formula & space group & case & measured & method & remark & result \\
\hline
ordered SnCd0.5Hg0.5S2 & P2/m & - & - & PBEsol & - & formation energy -0.23 eV per atom \\
PuGe3 & Pm-3m & - & - & LDA & not the ground state & mean Fermi velocity 2.065 10⁵ m/s; spin polarisation near the Fermi level 59.66 %; shear modulus (Hill average) 62.49 GPa; Young's modulus (Hill average) 154.8 GPa; elastic constant C11 170.6 GPa; elastic constant C12 63.03 GPa \\
Hf6CuTe2 & P-62m & - & - & r2SCAN & - & density 12.42 g/cm³; mean distance to the nearest neighbour 2.801 Å; lattice constant a 7.551 Å; lattice constant c 3.762 Å; mean distance from the Hf site to its first shell of neighbours 3.107 Å \\
Sr2CuFeO3Se & P4/nmm & on the lattice of Ca2CuFeO3Se & unstrained Sr2CuFeO3Se (P4/nmm): ordered moment = 4.07 μB (for Fe, 1.5 K, neutron powder diffraction) & r2SCAN & - & density of states within about 0.4 eV of the Fermi level 0.191 states/eV per atom; spin polarisation near the Fermi level -71.78 %; largest spin moment on one atom 3.831 μB \\
Sc2GaF9 & P-3m1 & -3.6% uniaxial strain along [0001], other dimensions held & - & r2SCAN & - & computed band gap 7.43 eV \\
chalcopyrite CdGeP2 & I-42d & +0.8% biaxial strain in the (110) plane & unstrained CdGeP2 (chalcopyrite, I-42d): refractive index = 3.15 (at 10600 nm) & DD-r²SCANH & - & onset of strong absorption (10 per μm) 2.417 eV; reflectance at 589 nm 34.38 %; refractive index at 589 nm 3.824; extinction coefficient at 589 nm 0.192; refractive index at 193 nm 1.839; extinction coefficient at 193 nm 2.580 \\
ordered In0.75Ga0.25As0.5Sb0.5 & Pmm2 & +3% biaxial strain in the (001) plane & - & r²SCAN+D4 & doubtful: the gap is so narrow that the bands may be crossed or inverted & computed band gap 0.03 eV \\
Ta2Se3 & P21/m & -1.5% biaxial strain in the (100) plane & - & HISS & - & computed band gap 0.00 eV \\
ordered Mn8Si0.5Ge0.5 & C2/m & - & - & HSE06 & - & volume 10.5 Å³ per atom \\
BaNiS2O8 & R-3 & on the lattice of BaNiSe2O8 & - & HSE06 & - & onset of strong absorption (10 per μm) 6.591 eV; reflectance at 589 nm 5.561 %; refractive index at 589 nm 1.617; extinction coefficient at 589 nm 0.000; refractive index at 193 nm 1.845; extinction coefficient at 193 nm 0.011 \\
CeCu2Si2 & I4/mmm & - & - & MS2 & - & density of states within about 0.2 eV of the Fermi level 1.053 states/eV per atom \\
H2CdF4 & C2/m & - & - & r²SCAN-L & doubtful: it includes the strain energy of another functional's geometry & formation energy -1.92 eV per atom \\